Simulation summary

Task: estimate the DFT (LDA) result for orthorhombic Ba2GeO4 (Pnma, #62) (at 6 GPa).
Answer: calculated smallest direct gap 4.543 eV

Q: What does DFT-HSE06 give for trigonal AlYO3 (P3m1, #156) (at 4.5 GPa)?
A: The calculated smallest direct gap is 4.931 eV.

Task: estimate the PW91 result for HfTiO4 (P4/nbm) (started as Pban).
Answer: calculated smallest direct gap 2.906 eV

Q: What does DFT-HSE06 give for rhombohedral MgGeSSe (R3m, #160)?
A: The calculated smallest direct gap is 1.705 eV.

Q: What does PBE+D3 give for rhombohedral Mg2CdZn2O5 (R3m, #160)?
A: The calculated smallest direct gap is 0.690 eV.

Task: estimate the DFT-PBEsol result for trigonal Ga2AlP3 (P3m1, #156) (-1.2% biaxial strain in the (0001) plane).
Answer: calculated smallest direct gap 1.869 eV

Task: estimate the GW (G₀W₀@PBEsol) result for trigonal MgZnO2 (P3m1, #156).
Answer: calculated smallest direct gap 3.588 eV
As measured, MgZnO2 (alloy, P63mc) has a band gap of 4.5 eV (film).

Q: What does SCAN give for LaYAl2O6 (R32)?
A: The calculated smallest direct gap is 5.176 eV.